CoU2F10·8H2O (P21/c): theory against experiment

Density
- calculated, r2SCAN+U+rVV10: 4.31 g/cm³
- experiment: 4.16 g/cm³ (monoclinic)

Volume
- calculated, r2SCAN+U+rVV10: 9.05 Å³/atom
- experiment: 9.38 Å³/atom (294 K, diffraction)